Computed values

When TaSi2 (P6222) is measured, a = 4.781 Å (hexagonal) and the density is 9140 kg/m³, or 9.14 g/cm³ (C40). With GGA-PBEsol, we obtain for C40 TaSi2 (P6222) a lattice constant a of 4.770 Å, a cell length c of 6.563 Å, a D_calc of 9.136 g/cc and a ⟨dNN⟩ of 2.569 Å.

When AsGa (F-43m) is measured, the longitudinal speed of sound is 5.24 km/s and the transverse speed of sound is 3.35 km/s (single crystal, 300 K, piezoelectrically active shear mode). When AsGa (phase not stated) is measured, the Knoop hardness is 750 kgf/mm², or 7.35 GPa (single crystal, 25 g indentation load). When AsGa (sphalerite, F-43m) is measured, the Poisson's ratio is 0.29. When AsGa (zincblende, F-43m) is measured, the Debye temperature is 346 K (from elastic constants). Calculations on 2H-AsGa with GFN1-xTB (tight binding) yield a C44 of 21.20 GPa, an isotropic Poisson ratio (VRH) of 0.277, a theoretical Vickers hardness (Hv, empirical model) of 4.241 GPa, a longitudinal wave speed cL in a polycrystal of 4.270 km/s, a polycrystalline shear wave velocity of 2.372 km/s and a θD^el of 272.5 K.

With SevenNet-l3i5 (machine-learned potential), we obtain for Ge₃Si₂Sn (Imm2, No. 44) a formation energy of 0.0 eV per atom.

Calculations on BaBiNaO₆Ti (F4̄3m, No. 216) (uniaxially strained by +1% along [001]) with PET-OMAD-S (machine-learned potential) yield an atomic volume of 13 Å³ per atom.

With r²SCAN, we obtain for HfV3Si8 (Amm2) (on the lattice of HfTi3Si8) a density of electronic states g(E) within roughly 0.4 eV on either side of the Fermi level of 0.507 states/eV per atom.

With GGA-PBEsol, we obtain for NaCdSb (P4/nmm) a formation energy of -0.3 eV per atom.

Calculations on hcp Al (P63/mmc) with GGA-PBE yield a minimum optical phonon frequency ω_min at the Γ point (imaginary modes negative) of 140.7 cm-1.

Experiment gives unstrained HfO4Si (I41/amd) a highest zone-centre phonon of 1018 cm⁻¹ (Raman spectroscopy). With r²SCAN, we obtain for HfO₄Si (P6̄m2, No. 187) (under biaxial strain of +2% in the (101̄0) plane) (remark: without LO-TO splitting) a highest-frequency Γ mode without LO–TO splitting of 1158 cm-1.

Calculations on Ga3Sc2AlPN5 (P3) with HSE yield a calculated electronic band gap of 3.5 eV.

With AM05, we obtain for BaO₉Sr₂Ti₃ (P3̄m1, No. 164) a calculated electronic band gap of 1.8 eV.

With r²SCAN, we obtain for a freestanding sheet of BiBr₃ a calculated electronic band gap of 3.4 eV.

With LAK, we obtain for ReSSe (R3m, No. 160) a density of electronic states g(E) within roughly 0.2 eV on either side of the Fermi level of 0.662 states/eV per atom and a mean carrier speed at the Fermi energy of 3.663 10⁵ m/s.

Calculations on AuGaS₂ (P3̄m1, No. 164) with r2SCAN+SOC yield a calculated electronic band gap of 0.0 eV.

Calculations on Cs₂NbO₆Ta (P4/mmm, No. 123) with GGA-PBE (remark: doubtful) yield a directionally averaged hole effective mass (harmonic mean) of 0.594 m₀.

With GGA-PBE, we obtain for K₂Se₄ZnZr (F4̄3m, No. 216) a formation energy of -0.8 eV per atom.

With GGA-PBE, we obtain for Co₇Mn (P4/mmm, No. 123) (under biaxial strain of +2% in the (110) plane) a density of electronic states g(E) within roughly 0.2 eV on either side of the Fermi level of 1.282 states/eV per atom, a spin polarization near the Fermi level of -72.29 %, a maximum local spin moment of 3.083 μ_B and a direction-averaged in-plane stress σip (positive for tension) of 6.574 GPa.

Calculations on Br₂CdP₂Y₂ (R3m, No. 160) with AM05 yield a directionally averaged hole effective mass (harmonic mean) of 1.680 m₀.

With GGA-PBEsol, we obtain for AgCoCuSn (Pmm2, No. 25) ([010], [100] shear strain component = +4.5%) a density of electronic states g(E) within roughly 0.2 eV on either side of the Fermi level of 0.492 states/eV per atom, an E_strain of 5.784 meV per atom and a shear component of the stress tensor of 2.715 GPa.

Calculations on GaAl3P2As2 (Pm) (+2.4% uniaxial strain along [001], other dimensions held) with HSE06@PBE yield a calculated electronic band gap of 1.9 eV.

With B3LYP, we obtain for GeHfO₄ (Pmmn, No. 59) a calculated electronic band gap of 3.0 eV.

With GGA-PBE, we obtain for TaMo3N4 (P2/m) (+0.75% uniaxial strain along [001]) an atomic volume of 10 Å³ per atom.

With GGA-PBEsol, we obtain for AuInSb₂ (P4̄m2, No. 115) a density of electronic states g(E) within roughly 0.2 eV on either side of the Fermi level of 0.488 states/eV per atom and a mean carrier speed at the Fermi energy of 6.926 10⁵ m/s.

With optB88-vdW, we obtain for BGaN₂ (P3m1, No. 156) a calculated electronic band gap of 3.1 eV.

With GGA-PBE, we obtain for AlGaN₂O₈ (C2, No. 5) (+1.6% equibiaxial strain in (001), other strain components zero) a ⟨dNN⟩ of 1.459 Å, a min. Ga–1NN distance of 1.874 Å and a maximum distance from Ga to its first-shell neighbors of 1.931 Å.

Calculations on Ca₅CdO₆ (Cm, No. 8) (uniaxially strained by +1.5% along [100]) with PBE0+D4 yield a calculated electronic band gap of 4.5 eV.

With GGA-PBEsol, we obtain for CaCeFe₂O₆ (R32, No. 155) (under 4 GPa pressure) an atomic volume of 10 Å³ per atom.

With rev-vdW-DF2, we obtain for Ge₂InSbTe₅ (P3m1, No. 156) a formation energy of -0.1 eV per atom.

Calculations on InN₂Y (P4/nmm, No. 129) (under biaxial strain of +0.75% in the (001) plane) with GGA-PBEsol yield an atomic volume of 14 Å³ per atom.

Calculations on BFeNi (Amm2, No. 38) (uniaxially strained by +1.5% along [001]) with GGA-PBE yield a lattice constant a of 4.201 Å, a b lattice parameter of 7.074 Å, a cell length c of 7.233 Å, a D_calc of 7.747 g/cc, a ⟨dNN⟩ of 2.133 Å and a min. Fe–1NN distance of 2.149 Å.

Calculations on BiO₆Pb₂Ta (R3̄, No. 148) (uniaxially strained by +2% along [112̄0]) with GGA-PBE yield an atomic volume of 16 Å³ per atom.

With HSE06@PBE, we obtain for CaHf₂O₆Sr (P4/mmm, No. 123) a calculated electronic band gap of 5.6 eV.

Calculations on In4P2AsSb (R3m) with r2SCAN+SOC yield an atomic volume of 29 Å³ per atom.